Simulation summary

Formula  Symmetry  System  Functional  Ionization potential [eV]  expt.
ordered GeS₀.₅Se₀.₅  P2₁/m, #11  ultrathin sheet, 2L  LAK  5.03  GeS0.5Se0.5 (alloy, Pnma): ionisation energy 5.6 eV (XPS)
chalcopyrite InGaP2  I-42d  (110) surface, 4.0 Å film  HSE06@PBE  5.92  -
NaLaOSe(11-20) slab  R3m, #160  film 16.0 angstroms in thickness  r2SCAN  4.08  -
Al2CTe  R3m  (11-20) surface, 9.1 Å film  PBE  4.40  -